Simulation summary

According to PBEsol, In4PAsSb2 in C2, No. 5 has a volume per atom of 31 Å3/atom. According to PBEsol, RbAgSiH6 in P312 has a volume per atom of 14 Å3/atom. At the HSE06 level, TaCo2Al5 in I4/mmm, No. 139 shows a volume per atom of 13 Å3/atom. At the PBEsol level, Pt5Zn3 in Cmmm, No. 65 (-2% strain applied along the [001] axis) shows a volume per atom of 14 Å3/atom. According to PBEsol, Mn4Co2SiGe in P-4m2 has a volume per atom of 11 Å3/atom. At the HSE06 level, Ba2UP2O10 in C2/m, No. 12 (under biaxial strain of +0.75% in the (100) plane) shows a volume per atom of 16 Å3/atom. In the lab, unstrained Ba2UP2O10 (C2/m) shows a volume of 15.35 Å³/atom (293 K, diffraction). According to r2SCAN+D3(BJ), CaS2C2O6F6 in R-3, No. 148 (remark: doubtful: the pseudopotential, basis or grid may have caused an error) has a volume per atom of 15 Å3/atom. According to r²SCAN, Sc2Pt2Al in Immm, No. 71 has a volume per atom of 18 Å3/atom.